Computed values

Pt5Zn3 [Pbam] was studied in rev-vdW-DF2 (remark: doubtful: it includes the strain energy of another functional's geometry), where its formation energy from the elements equals -0.42 eV per atom.
Within PBEsol+DMFT, Ti5Te6Se2 [C2/m] is found to have a max. long-lived d moment (PM state) of 0.405 Bohr magnetons, a largest instantaneous d-shell magnetic moment of 1.609 Bohr magnetons and a quasiparticle mass enhancement of 1.357.
Within r²SCAN+D3(BJ), C6H8O2 [C2/c] (at 2 GPa) is found to have an a of 19.15 Å, a cell length b of 3.591 Å, a c lattice constant of 14.72 Å, a density ρ of 1.496 g/cm^3, a nearest-neighbor distance averaged over all atoms of 1.097 Å and a minimum distance from H to its nearest neighbors of 1.018 Å. When C6H8O2 (C2/c) is measured, a = 20.01, b = 4.02, c = 15.82 Å (X-ray rotation and precession photographs, on the paper's own axes).
C22H24S2 [P-1] was studied in HSE06+D3, where its me* equals 4.16 m_0.
Within DFT (PBEsol), O3-LiCoO2 (remark: without LO-TO splitting) is found to have a highest phonon wavenumber at q = 0 (without LO–TO splitting) of 586 cm^-1. As measured, it has a highest zone-centre phonon of 595 cm⁻¹ (rhombohedral layered, Raman spectroscopy).
Within HSE06 hybrid DFT, Fe6InGe [P4/mmm] (+3% shear strain between [110] and [001]) (remark: doubtful: it relaxed to a cell whose proportions differ from the given one's by over 8%) is found to have a magnetic moment per atom of 2.22 μ_B/atom.
Within DFT (PBEsol), NbMo3 [P2_1/m] is found to have a formation energy from the elements of 0.27 eV per atom.
Mn3Sn [P6_3/mmc] (at 6 GPa) was studied in r2SCAN meta-GGA, where its magnetic moment per atom equals 2.65 μ_B/atom.
Within DFT (PBEsol), WGa12 [Im-3] (on the lattice of WAl12) is found to have a nearest-neighbor distance averaged over all atoms of 2.742 Å and an average of the 11 shortest interatomic distances from the Ga site of 2.818 Å.
Li2SrCrO4 [I-42m] was studied in r²SCAN+SOC, where its maximum local spin moment equals 1.813 Bohr magnetons and its magnitude of the largest atomic orbital magnetic moment equals 0.027 Bohr magnetons.
Within HLE16, NiAs-type BaO (biaxial ε∥ = -3%, (10-10) plane) is found to have a me* of 0.69 m_0. Experimentally, unstrained BaO (phase not stated) has an electron mass of 0.86 m_e (500 to 700 K, polaron, Hall mobility).
Within r²SCAN-L, LiH3O2 [C2/m] is found to have a me* of 0.57 m_0.
Within EAM (force field), Ti2AuAg [Pmm2] is found to have a bulk modulus B0 of 122 GPa.
Within DFT (PBEsol), CuAl3P2Se2 [P-4m2] (remark: doubtful) is found to have an average high-frequency dielectric constant of 8.285 and a direction-averaged n(0) of 2.878.
Within MACE-MPA-0 (machine-learned potential), Co2In [C2/m] is found to have a formation energy from the elements of 0.21 eV per atom.
LaLuO3 [P3m1] (uniaxial strain ∥ [11-20]: +1.5%, transverse dimensions constant) was studied in DFT (PBEsol), where its lowest q = 0 optical phonon frequency ν_opt (minus sign if imaginary) equals 97.24 cm^-1, its average high-frequency dielectric constant equals 4.766 and its direction-averaged n(0) equals 2.183.
Within r²SCAN+D4, BaBi2O4 [R-3m] is found to have an atomic volume of 20.4 A^3/atom.
Within DFT (PBEsol), KCNS [Pbcm] is found to have an a of 6.661 Å, a cell length b of 6.570 Å, a c lattice constant of 7.495 Å, a density ρ of 1.968 g/cm^3 and a nearest-neighbor distance averaged over all atoms of 1.734 Å. As measured, it has a = 6.66, b = 6.635, c = 7.58 Å (diffraction, on the paper's own axes) and a density of 1.88 g/cm³ (298 K).
NaGaTe2 [P-4m2] (biaxial ε∥ = -1%, (001) plane) was studied in DFT-LDA (remark: doubtful: the gap is so narrow that the bands may be crossed or inverted), where its calculated minimum direct energy gap equals 0.259 eV.
Within HSEsol, Rb2GeBr2I2 [I4/mmm] is found to have a calculated band gap of 1.64 eV.
Within PET-OMat-S (machine-learned potential), VAu4 [C2/m] (-0.8% biaxial strain in the (001) plane) is found to have an atomic volume of 17.0 A^3/atom.
Within DFT (PBEsol), ordered Ta2.75Nb0.25Cr [Pm-3m] (under uniaxial strain of +1% in the [111] direction) is found to have a calculated band gap of 0.00 eV.
Sn2GeSi [R3m] was studied in PET-MAD-S 1.6 (machine-learned potential), where its atomic volume equals 28.3 A^3/atom.
Rh3Au [Cmmm] was studied in DFT-LDA, where its atomic volume equals 14.2 A^3/atom.
Within Stillinger-Weber (force field), Cd4ZnS5 [R3m] (+0.8% biaxial strain in the (0001) plane) is found to have an atomic volume of 24.0 A^3/atom.
Within optB88-vdW, Co3Ni2 [P4/mmm] is found to have a magnetic moment per atom of 1.24 μ_B/atom. Measurements on Co0.6Ni0.4 (alloy, Fm-3m) find a saturation moment per atom of 1.33 μB.
HfTaV2C4 [C2/m] was studied in r2SCAN meta-GGA, where its minimum distance from Hf to its nearest neighbors equals 2.245 Å and its longest Hf bond length in the first coordination shell equals 2.248 Å.
Within DFT (PBEsol), MgPb3TeSe3 [Pm] is found to have an atomic volume of 27.8 A^3/atom.
C3ClN [P2_1/m] (at 3 GPa) was studied in HLE16 (remark: doubtful), where its harmonic average of the effective mass of holes over crystal directions equals 1.785 m_0.
Within HSE06 hybrid DFT, UGa [P-6m2] is found to have a mean density of states in a window of roughly ±0.4 eV centred on EF of 0.718 states/eV per atom and an electron spin polarization in an energy window around EF of 12.70 %.
AgAuGa2Se4 [I-4] (under uniaxial strain of +1.5% in the [100] direction) was studied in r2SCAN meta-GGA, where its atomic volume equals 24.7 A^3/atom.
CdHgZn2S4 [Ama2] was studied in Stillinger-Weber (force field), where its atomic volume equals 22.3 A^3/atom.